Relaxed structures from a DFT study of Er on Ta's site in SrBi2Ta2O9 (Cmc21)

They can include metastable forms and reference structures, such as a clean host or a free molecule. Learned potentials proposed many of the starting structures, and made any amorphous part.

A periodic cell (Bi16ErO72Sr8Ta15, charge -2), relaxed in r2SCAN with forces of up to 0.13 eV/Å left:
112
Lattice="0 0 -11.1166 0 11.1055 -5.5583 12.5713 -2.7764 0" pbc="T T T"
O 10.358 8.443 -15.564
O 1.695 8.414 -15.379
O 6.293 8.423 -15.116
O 12.532 3.919 -14.09
O 8.614 4.609 -14.067
O 3.946 7.338 -14.081
Ta 10.457 4.181 -14
Ta 2.106 6.947 -14.014
Sr 0.031 9.711 -13.944
Bi 5.058 3.986 -13.519
Bi 7.558 6.764 -13.535
Bi 5.032 9.517 -13.519
O 10.387 2.672 -12.781
O 2.109 5.404 -12.835
O 10.37 8.214 -12.763
O 1.717 2.671 -12.595
O 10.862 5.486 -12.594
O 1.675 8.164 -12.551
O 6.344 2.708 -12.337
O 6.285 5.465 -12.336
O 6.302 8.228 -12.327
O 8.629 0.972 -11.351
O 12.529 1.684 -11.374
O 3.968 3.814 -11.308
O 8.61 6.572 -11.327
O 12.532 7.179 -11.284
O 3.97 9.287 -11.282
Sr 0.033 1.387 -11.156
Ta 10.488 1.384 -11.224
Ta 2.115 4.165 -11.239
Sr 12.552 4.169 -11.177
Ta 10.469 6.937 -11.221
Ta 2.125 9.695 -11.24
Bi 7.596 4.365 -10.771
Bi 7.581 -1.206 -10.725
Bi 5.046 7.112 -10.74
Bi 5.045 1.592 -10.641
O 2.159 0.119 -10.181
O 10.405 2.876 -9.989
O 2.109 5.702 -10.035
O 10.443 8.432 -9.981
O 1.61 2.962 -9.877
O 10.868 0.084 -9.829
O 10.835 5.61 -9.821
O 1.644 8.388 -9.802
O 6.295 0.084 -9.556
O 6.415 2.911 -9.579
O 6.321 5.667 -9.569
O 6.308 8.427 -9.543
O 8.608 -0.961 -8.566
O 12.443 -1.695 -8.543
O 4.264 1.861 -8.535
O 12.527 3.881 -8.536
O 8.616 4.567 -8.524
Ta 2.095 6.958 -8.466
O 3.941 7.317 -8.542
Ta 10.496 -1.388 -8.431
Er 2.195 1.413 -8.445
Sr 12.565 1.383 -8.387
Ta 10.465 4.172 -8.432
Sr 12.561 6.947 -8.422
Bi 7.585 1.168 -7.955
Bi 5.07 3.915 -8.007
Bi 7.57 6.757 -7.967
Bi 5.043 9.552 -7.965
O 2.107 -0.333 -7.232
O 10.396 2.65 -7.213
O 2.085 5.459 -7.211
O 10.443 8.209 -7.224
O 1.641 8.231 -7.065
O 10.855 -0.07 -7.029
O 10.87 5.466 -7.04
O 1.556 2.798 -6.936
O 6.28 -0.103 -6.767
O 6.302 8.219 -6.782
O 6.378 2.717 -6.733
O 6.302 5.483 -6.746
O 8.612 0.965 -5.759
O 3.957 3.788 -5.772
O 8.63 6.546 -5.779
O 12.547 7.193 -5.754
O 3.954 9.28 -5.813
O 12.497 1.7 -5.668
Ta 2.113 4.142 -5.684
Ta 10.476 6.945 -5.659
Ta 2.113 9.701 -5.699
Sr 0.004 1.379 -5.623
Ta 10.472 1.393 -5.65
Sr 0.008 6.951 -5.621
Bi 7.559 -1.207 -5.181
Bi 5.071 1.573 -5.202
Bi 7.554 4.349 -5.214
Bi 5.056 7.103 -5.226
O 2.116 0.122 -4.474
O 10.348 2.901 -4.424
O 2.082 5.688 -4.441
O 10.86 0.067 -4.257
O 10.866 5.632 -4.263
O 1.702 2.87 -4.232
O 6.286 0.1 -4.002
O 6.316 2.88 -3.993
O 6.279 5.644 -3.988
O 8.627 -1.012 -2.989
O -0.001 1.136 -2.98
O 3.963 1.752 -3.006
Ta 10.479 -1.375 -2.879
Ta 2.117 1.391 -2.902
Sr 0.016 4.175 -2.862
Bi 7.562 1.213 -2.382
O 2.122 -0.178 -1.754
O 10.883 -0.085 -1.483
O 6.303 -0.121 -1.23

A periodic cell (Bi16ErO72Sr8Ta15), relaxed in r2SCAN with forces of up to 0.23 eV/Å left:
112
Lattice="0 0 -11.1166 0 11.1055 -5.5583 12.5713 -2.7764 0" pbc="T T T"
O 10.368 8.453 -15.585
O 1.686 8.414 -15.394
O 6.259 8.424 -15.071
O 12.52 3.908 -14.125
O 8.604 4.59 -14.069
O 3.942 7.339 -14.096
Ta 10.476 4.17 -14
Ta 2.086 6.946 -14.032
Sr 0.024 9.712 -13.961
Bi 5.053 3.988 -13.457
Bi 7.532 6.79 -13.476
Bi 5.005 9.518 -13.486
O 10.37 2.658 -12.808
O 2.094 5.417 -12.847
O 10.373 8.198 -12.788
O 1.722 2.689 -12.632
O 10.847 5.48 -12.601
O 1.663 8.184 -12.588
O 6.36 2.701 -12.273
O 6.276 5.466 -12.282
O 6.263 8.223 -12.294
O 8.623 0.952 -11.35
O 12.513 1.694 -11.391
O 3.959 3.79 -11.361
Ta 2.105 4.172 -11.251
O 8.59 6.58 -11.273
O 12.551 7.206 -11.326
Ta 2.098 9.717 -11.262
Sr 0.028 1.397 -11.189
Ta 10.489 1.386 -11.23
Sr 12.547 4.175 -11.194
Ta 10.462 6.945 -11.226
O 3.946 9.215 -11.244
Bi 7.543 -1.236 -10.684
Bi 5.108 1.607 -10.715
Bi 7.604 4.36 -10.741
Bi 4.928 7.146 -10.71
O 2.231 0.13 -10.18
O 10.373 2.891 -10.014
O 2.125 5.706 -10.05
O 10.454 8.451 -10.004
O 1.558 2.962 -9.92
O 10.853 0.084 -9.832
O 10.838 5.633 -9.835
O 1.616 8.397 -9.831
O 6.258 0.078 -9.498
O 6.516 2.826 -9.512
O 6.3 8.333 -9.526
O 6.092 5.444 -9.423
O 4.151 2.366 -8.601
O 12.498 3.904 -8.588
O 8.604 4.596 -8.557
O 12.468 -1.7 -8.546
O 8.601 -1.02 -8.541
Er 2.169 1.46 -8.468
Ta 2.045 6.99 -8.487
O 3.908 7.338 -8.54
Ta 10.514 -1.395 -8.441
Sr 12.542 1.406 -8.414
Ta 10.461 4.184 -8.446
Sr 12.558 6.976 -8.436
Bi 7.683 1.056 -7.929
Bi 5.382 3.887 -7.929
Bi 7.576 6.783 -7.924
Bi 5.006 9.49 -7.909
O 10.481 8.208 -7.25
O 2.227 -0.303 -7.248
O 10.402 2.653 -7.228
O 1.953 5.511 -7.232
O 10.865 5.472 -7.051
O 1.616 8.266 -7.092
O 10.86 -0.068 -7.047
O 1.523 2.818 -6.959
O 6.299 5.413 -6.76
O 6.278 -0.123 -6.726
O 6.477 2.629 -6.684
O 6.302 8.185 -6.739
O 3.999 3.971 -6.157
O 8.632 0.908 -5.75
Ta 2.114 4.175 -5.759
O 8.611 6.576 -5.842
O 3.938 9.233 -5.823
Ta 10.472 1.394 -5.655
Ta 10.479 6.951 -5.671
O 12.553 7.205 -5.74
Ta 2.096 9.713 -5.699
Sr 0.009 1.407 -5.618
O 12.52 1.687 -5.633
Sr 0.007 6.952 -5.646
Bi 7.553 -1.29 -5.166
Bi 5.129 1.48 -5.106
Bi 4.986 7.107 -5.131
Bi 7.636 4.319 -5.03
O 2.136 0.127 -4.482
O 10.313 2.92 -4.456
O 2.135 5.694 -4.472
O 10.852 0.08 -4.255
O 1.87 2.897 -4.285
O 10.833 5.64 -4.279
O 6.287 0.033 -3.977
O 6.284 5.649 -3.963
O 6.341 2.854 -3.946
O 8.614 -1.037 -2.963
O 0.026 1.185 -3.019
O 4.014 1.71 -2.957
Ta 10.483 -1.364 -2.889
Ta 2.146 1.397 -2.909
Sr 0.047 4.149 -2.889
Bi 7.595 1.148 -2.324
O 2.124 -0.16 -1.752
O 10.877 -0.083 -1.493
O 6.25 -0.107 -1.169

A periodic cell (Bi16ErO72Sr8Ta15, charge -1, atomic moments summing to 0.9 μB), relaxed in r2SCAN with forces of up to 0.15 eV/Å left:
112
Lattice="0 0 -11.1166 0 11.1055 -5.5583 12.5713 -2.7764 0" pbc="T T T"
O 10.358 8.457 -15.587
O 1.69 8.42 -15.38
O 6.271 8.43 -15.093
O 12.524 3.916 -14.108
O 8.607 4.594 -14.081
O 3.941 7.336 -14.097
Ta 10.463 4.175 -13.999
Ta 2.093 6.945 -14.019
Sr 0.02 9.706 -13.943
Bi 5.057 3.993 -13.496
Bi 7.546 6.779 -13.512
Bi 5.013 9.522 -13.494
O 10.383 2.653 -12.807
O 2.104 5.401 -12.847
O 10.37 8.194 -12.788
O 1.722 2.672 -12.605
O 10.849 5.472 -12.591
O 1.67 8.162 -12.561
O 6.344 2.699 -12.315
O 6.282 5.467 -12.32
O 6.286 8.226 -12.313
O 12.524 1.682 -11.381
O 8.624 0.97 -11.348
O 3.967 3.806 -11.324
O 8.602 6.583 -11.303
O 12.539 7.194 -11.31
O 3.962 9.258 -11.263
Sr 0.028 1.393 -11.164
Ta 10.485 1.385 -11.225
Ta 2.111 4.169 -11.242
Sr 12.55 4.169 -11.177
Ta 10.467 6.943 -11.221
Ta 2.116 9.704 -11.248
Bi 7.612 4.38 -10.759
Bi 7.554 -1.215 -10.709
Bi 5.087 1.606 -10.701
Bi 5.005 7.117 -10.723
O 2.205 0.134 -10.192
O 10.396 2.894 -10.013
O 2.117 5.708 -10.048
O 10.446 8.451 -10.002
O 1.597 2.965 -9.887
O 10.857 0.09 -9.823
O 10.844 5.628 -9.824
O 1.635 8.394 -9.812
O 6.448 2.895 -9.56
O 6.274 0.093 -9.528
O 6.258 5.608 -9.519
O 6.304 8.394 -9.535
O 8.599 -0.989 -8.552
O 12.518 3.886 -8.555
O 8.617 4.583 -8.552
O 12.45 -1.702 -8.55
O 4.232 2.035 -8.513
Ta 2.075 6.969 -8.473
O 3.93 7.325 -8.543
Ta 10.497 -1.394 -8.435
Er 2.159 1.421 -8.45
Sr 12.557 1.39 -8.392
Ta 10.465 4.176 -8.437
Sr 12.561 6.957 -8.422
Bi 7.571 6.782 -7.969
Bi 7.636 1.124 -7.938
Bi 5.211 3.903 -7.943
Bi 5.025 9.523 -7.941
O 2.168 -0.344 -7.257
O 10.391 2.642 -7.233
O 2.048 5.469 -7.229
O 10.457 8.196 -7.248
O 1.632 8.239 -7.073
O 10.855 -0.08 -7.033
O 10.867 5.462 -7.04
O 1.544 2.801 -6.94
O 6.279 -0.11 -6.751
O 6.305 5.448 -6.764
O 6.3 8.202 -6.764
O 6.438 2.68 -6.704
O 3.98 3.848 -5.9
O 8.621 0.939 -5.762
O 8.617 6.556 -5.806
O 3.944 9.253 -5.82
Ta 10.472 1.394 -5.652
O 12.501 1.695 -5.666
Ta 2.113 4.154 -5.71
Ta 10.469 6.947 -5.664
O 12.552 7.2 -5.75
Ta 2.102 9.708 -5.696
Sr 0.001 1.394 -5.61
Sr 0.005 6.952 -5.626
Bi 7.555 -1.241 -5.173
Bi 5.101 1.536 -5.163
Bi 5.012 7.116 -5.176
Bi 7.596 4.336 -5.121
O 2.123 0.131 -4.488
O 10.333 2.918 -4.451
O 2.094 5.695 -4.459
O 10.852 0.081 -4.25
O 10.849 5.641 -4.266
O 1.764 2.886 -4.247
O 6.288 0.078 -3.993
O 6.328 2.873 -3.968
O 6.279 5.652 -3.984
O 8.619 -1.025 -2.973
O 0.008 1.156 -2.996
O 3.983 1.738 -2.99
Ta 10.477 -1.371 -2.88
Ta 2.128 1.392 -2.903
Sr 0.027 4.162 -2.867
Bi 7.574 1.184 -2.36
O 2.124 -0.178 -1.762
O 10.878 -0.093 -1.48
O 6.272 -0.109 -1.201

A periodic cell (Bi16ErO72Sr8Ta15), relaxed in r2SCAN with forces of up to 0.42 eV/Å left:
112
Lattice="0 0 -11.1166 0 11.1055 -5.5583 12.5713 -2.7764 0" pbc="T T T"
O 10.374 8.451 -15.552
O 1.676 8.424 -15.366
O 6.285 8.485 -15.098
O 12.515 3.93 -14.093
O 8.615 4.612 -14.123
O 3.95 7.335 -14.117
Ta 10.5 4.183 -13.983
Ta 2.091 6.957 -14.012
Sr 0.033 9.736 -13.932
Bi 5.041 4.046 -13.556
Bi 7.582 6.805 -13.512
Bi 5.001 9.553 -13.498
O 10.42 2.662 -12.789
O 2.09 5.418 -12.842
O 10.392 8.212 -12.767
O 1.701 2.668 -12.574
O 10.848 5.483 -12.579
O 1.672 8.168 -12.548
O 6.318 2.655 -12.431
O 6.315 5.457 -12.356
O 6.278 8.214 -12.329
O 8.645 0.97 -11.374
O 3.977 3.845 -11.442
O 12.564 1.662 -11.337
O 8.611 6.573 -11.302
O 12.547 7.193 -11.267
O 3.97 9.272 -11.296
Ta 10.497 1.379 -11.216
Ta 2.121 4.183 -11.239
Sr 12.565 4.163 -11.156
Ta 10.48 6.947 -11.196
Ta 2.108 9.707 -11.224
Sr 0.062 1.406 -11.112
Bi 5.154 1.584 -10.893
Bi 7.591 -1.2 -10.758
Bi 7.646 4.389 -10.804
Bi 4.995 7.168 -10.786
O 2.182 0.109 -10.12
O 10.423 2.885 -10.007
O 2.149 5.705 -10.028
O 10.429 8.448 -9.974
O 10.884 0.09 -9.815
O 1.751 2.96 -9.841
O 10.862 5.623 -9.815
O 1.675 8.39 -9.784
O 6.251 3.044 -9.711
O 6.342 0.168 -9.615
O 6.312 5.685 -9.583
O 6.287 8.416 -9.562
O 8.623 -0.888 -8.568
O 8.629 4.577 -8.603
O 12.49 -1.637 -8.508
O 12.546 3.876 -8.528
O 3.967 7.267 -8.518
Ta 10.536 -1.38 -8.418
Er 2.299 1.43 -8.392
Sr 0.033 4.142 -8.364
Ta 10.474 4.159 -8.432
Sr 12.564 6.931 -8.4
Ta 2.096 6.954 -8.439
Bi 5.046 4.309 -8.298
O 4.455 1.719 -8.052
Bi 7.63 1.053 -7.987
Bi 5.042 9.487 -7.975
Bi 7.625 6.754 -7.942
O 5.564 2.312 -7.328
O 2.11 -0.329 -7.223
O 10.384 2.643 -7.226
O 2.11 5.448 -7.196
O 10.423 8.189 -7.227
O 10.835 -0.078 -7.01
O 10.86 5.457 -7.034
O 1.663 8.233 -7.046
O 1.61 2.789 -6.907
O 6.35 5.307 -6.888
O 6.343 -0.198 -6.793
O 6.324 8.193 -6.775
O 8.581 0.983 -5.775
O 8.624 6.515 -5.779
O 3.963 9.261 -5.766
O 12.464 1.678 -5.666
O 12.544 7.206 -5.746
Ta 2.121 9.709 -5.669
Sr 12.569 -1.366 -5.609
Ta 10.461 1.405 -5.639
O 3.962 3.784 -5.562
Ta 2.148 4.139 -5.644
Sr 0.006 6.937 -5.624
Ta 10.501 6.95 -5.65
Bi 7.545 -1.217 -5.18
Bi 5.013 7.17 -5.157
Bi 7.668 4.415 -5.084
Bi 4.88 1.576 -5.038
O 2.158 0.133 -4.463
O 10.327 2.922 -4.433
O 2.041 5.71 -4.438
O 10.866 5.642 -4.256
O 10.81 0.075 -4.23
O 1.665 2.872 -4.205
O 6.32 2.866 -4.097
O 6.25 0.062 -3.965
O 6.331 5.702 -4.003
O 0.005 1.116 -2.973
O 3.94 1.79 -2.992
Ta 10.458 -1.372 -2.858
O 8.603 -1.016 -2.896
Ta 2.049 1.394 -2.872
Sr 0.001 4.18 -2.853
Bi 7.598 1.163 -2.462
O 2.129 -0.167 -1.718
O 10.912 -0.101 -1.465
O 6.266 -0.075 -1.205

A periodic cell (Bi36ErO162Sr18Ta35), relaxed in r2SCAN:
252
Lattice="12.5713 8.3291 0 12.5713 -8.3291 0 0 0 -16.6749" pbc="T T T"
Bi 7.503 -1.241 -16.325
Bi 17.534 -1.141 -16.325
Bi 5.098 1.629 -16.303
Bi 20.16 1.559 -16.272
Bi 17.607 4.305 -16.323
Bi 7.59 4.37 -16.346
O 2.242 0.09 -15.702
O 14.704 -2.632 -15.587
O 22.962 0.104 -15.563
O 10.439 2.879 -15.551
O 14.699 2.877 -15.562
O 14.128 -5.376 -15.489
O 10.413 -2.687 -15.546
O 10.886 -5.474 -15.409
O 10.822 0.076 -15.4
O 14.238 0.089 -15.404
O 10.884 5.624 -15.396
O 14.282 5.612 -15.394
O 6.286 -2.702 -15.121
O 18.885 0.028 -15.111
O 6.26 0.062 -15.083
O 6.517 2.82 -15.096
O 18.846 2.836 -15.102
O 18.67 -2.888 -15.019
O 12.535 -1.606 -14.164
O 4.143 2.394 -14.202
O 12.486 -7.246 -14.111
O 8.611 -1.048 -14.061
O 16.498 -0.988 -14.109
O 21.197 1.8 -14.15
O 12.569 3.914 -14.1
O 16.528 4.542 -14.103
O 8.629 4.592 -14.136
Ta 10.523 -6.939 -14.009
Er 14.757 -6.866 -14.035
Sr 12.556 -4.134 -13.991
Ta 10.488 -1.388 -14.022
Ta 14.651 -1.35 -14.046
Sr 12.551 1.402 -13.997
Ta 10.471 4.18 -14.016
Ta 14.676 4.171 -14.015
Sr 12.619 6.937 -13.969
Bi 7.584 -4.404 -13.524
Bi 17.96 -4.427 -13.512
Bi 5.048 -1.634 -13.518
Bi 20.171 -1.543 -13.465
Bi 7.666 1.056 -13.518
Bi 17.624 1.181 -13.51
O 10.51 -2.867 -12.75
O 14.534 -2.786 -12.763
O 22.961 -0.095 -12.76
O 10.429 2.684 -12.765
O 14.697 2.658 -12.785
O 2.183 -0.236 -12.724
O 10.889 -5.603 -12.612
O 10.881 -0.059 -12.632
O 14.232 -0.038 -12.641
O 14.274 5.426 -12.581
O 10.879 5.488 -12.623
O 14.104 -5.505 -12.531
O 6.316 -2.912 -12.319
O 18.877 -2.91 -12.34
O 6.288 -0.128 -12.302
O 18.895 -0.125 -12.308
O 6.472 2.621 -12.274
O 18.874 2.641 -12.319
O 16.575 -4.358 -11.751
O 21.188 -1.769 -11.39
O 8.636 -4.559 -11.342
Ta 14.694 -4.167 -11.316
O 8.648 0.924 -11.33
O 16.519 0.975 -11.34
Ta 14.67 1.373 -11.251
O 12.558 1.647 -11.309
O 12.546 7.179 -11.306
Sr 12.604 -6.949 -11.196
Ta 10.486 -4.174 -11.224
O 12.575 -3.882 -11.16
O 3.986 -1.852 -11.249
Ta 2.152 -1.412 -11.246
Sr 12.588 -1.399 -11.217
Ta 10.487 1.37 -11.229
Sr 12.563 4.158 -11.202
Ta 10.5 6.934 -11.235
Bi 7.581 -1.273 -10.73
Bi 17.568 -1.213 -10.685
Bi 5.135 1.48 -10.697
Bi 20.132 1.544 -10.726
Bi 17.615 4.325 -10.742
Bi 7.637 4.318 -10.606
O 10.39 -2.671 -9.983
O 14.758 -2.657 -10.001
O 2.13 0.058 -9.958
O 23.026 0.086 -9.973
O 10.401 2.869 -9.989
O 14.685 2.859 -9.99
O 14.262 0.064 -9.852
O 10.856 -5.495 -9.835
O 14.488 -5.454 -9.843
O 10.894 0.06 -9.836
O 10.838 5.61 -9.84
O 14.218 5.577 -9.82
O 6.304 0.059 -9.556
O 6.322 -2.719 -9.53
O 18.855 -2.684 -9.542
O 18.866 0.098 -9.536
O 18.866 2.848 -9.529
O 6.325 2.865 -9.53
O 12.613 -7.132 -8.58
O 12.581 -1.657 -8.552
O 16.529 -0.978 -8.569
Ta 10.484 -6.924 -8.456
Sr 12.624 -4.187 -8.461
Ta 10.481 -1.385 -8.459
Ta 14.673 -1.395 -8.482
O 8.628 -0.997 -8.539
Ta 2.16 1.392 -8.465
O 4.028 1.669 -8.517
O 21.206 1.748 -8.518
O 12.53 3.888 -8.534
Ta 14.679 4.189 -8.475
O 8.618 4.546 -8.538
O 16.525 4.529 -8.542
Sr 12.588 1.382 -8.428
Ta 10.5 4.164 -8.439
Sr 12.587 6.973 -8.443
Bi 7.551 -4.337 -7.967
Bi 17.608 1.235 -7.962
Bi 17.618 -4.35 -7.907
Bi 5.031 -1.574 -7.948
Bi 20.115 -1.541 -7.937
Bi 7.591 1.189 -7.9
O 10.469 -2.873 -7.205
O 14.706 -2.876 -7.222
O 2.105 -0.103 -7.212
O 23.092 -0.089 -7.205
O 10.419 2.673 -7.205
O 14.66 2.675 -7.215
O 10.898 -5.615 -7.064
O 14.318 -5.625 -7.067
O 10.885 -0.068 -7.067
O 14.268 -0.069 -7.068
O 10.878 5.489 -7.06
O 14.257 5.478 -7.064
O 6.308 -2.881 -6.767
O 18.843 -2.863 -6.761
O 6.274 -0.107 -6.765
O 18.869 -0.082 -6.764
O 18.851 2.692 -6.76
O 6.331 2.684 -6.736
O 8.638 -4.563 -5.773
O 16.543 -4.525 -5.776
O 12.591 -3.927 -5.766
O 3.953 -1.788 -5.803
O 21.202 -1.743 -5.795
O 8.624 0.979 -5.795
O 16.52 1.012 -5.765
O 12.548 1.64 -5.761
Sr 12.598 -6.951 -5.66
Ta 10.484 -4.183 -5.686
Ta 14.68 -4.176 -5.681
Sr 12.573 -1.405 -5.66
Ta 10.486 1.371 -5.672
Ta 14.672 1.374 -5.699
Ta 10.484 6.934 -5.677
Ta 14.675 6.931 -5.684
O 12.584 7.177 -5.739
Sr 12.583 4.156 -5.646
Bi 7.544 -1.239 -5.176
Bi 17.595 -1.208 -5.18
Bi 5.036 1.558 -5.166
Bi 20.133 1.566 -5.188
Bi 7.551 4.337 -5.154
Bi 17.614 4.322 -5.187
O 14.683 -2.665 -4.453
O 2.15 0.114 -4.468
O 10.456 -2.685 -4.435
O 23.031 0.093 -4.431
O 10.423 2.863 -4.427
O 14.675 2.866 -4.44
O 10.891 -5.494 -4.29
O 14.29 -5.488 -4.294
O 10.868 0.06 -4.287
O 14.241 0.069 -4.297
O 10.868 5.612 -4.288
O 14.285 5.617 -4.283
O 6.303 -2.7 -3.993
O 18.849 -2.665 -3.983
O 6.275 0.09 -4
O 18.874 0.1 -3.99
O 18.849 2.848 -3.987
O 6.311 2.87 -3.977
O 12.584 -7.2 -3
O 12.548 -1.629 -2.975
O 8.613 -0.977 -3.013
O 16.514 -0.99 -3.021
O 3.962 1.784 -2.982
O 21.21 1.774 -3.005
O 12.557 3.902 -2.998
O 16.524 4.539 -2.985
O 8.617 4.555 -2.993
Ta 10.491 -6.931 -2.901
Sr 12.582 -4.154 -2.886
Ta 10.466 -1.386 -2.902
Ta 14.667 -1.364 -2.917
Ta 2.111 1.388 -2.901
Sr 12.563 1.393 -2.878
Ta 10.471 4.179 -2.9
Ta 14.672 4.173 -2.909
Sr 12.573 6.94 -2.87
Bi 7.578 -4.357 -2.384
Bi 17.595 -4.325 -2.396
Bi 5.014 -1.592 -2.401
Bi 20.099 -1.536 -2.402
Bi 7.549 1.192 -2.421
Bi 17.618 1.243 -2.442
O 10.375 -2.87 -1.666
O 14.682 -2.864 -1.7
O 2.128 -0.158 -1.733
O 23.031 -0.101 -1.656
O 14.703 2.662 -1.665
O 10.444 2.687 -1.649
O 10.895 -5.622 -1.513
O 14.262 -5.62 -1.529
O 10.854 -0.058 -1.509
O 14.264 -0.062 -1.512
O 14.224 5.448 -1.524
O 10.863 5.487 -1.503
O 6.326 -2.867 -1.201
O 18.841 -2.843 -1.189
O 6.256 -0.086 -1.209
O 18.838 -0.09 -1.232
O 6.33 2.719 -1.198
O 18.846 2.687 -1.213
O 16.518 -4.559 -0.27
O 12.529 -3.84 -0.282
O 3.955 -1.867 -0.289
O 8.631 -4.596 -0.242
O 21.186 -1.778 -0.189
O 16.508 0.942 -0.18
O 8.602 1.016 -0.231
O 12.567 1.633 -0.202
O 12.572 7.185 -0.19
Sr 12.595 -6.955 -0.082
Ta 10.494 -4.176 -0.128
Ta 14.67 -4.161 -0.141
Sr 12.559 -1.365 -0.112
Ta 10.445 1.38 -0.128
Ta 14.655 1.388 -0.132
Sr 12.562 4.161 -0.087
Ta 10.476 6.939 -0.111
Ta 14.689 6.917 -0.136
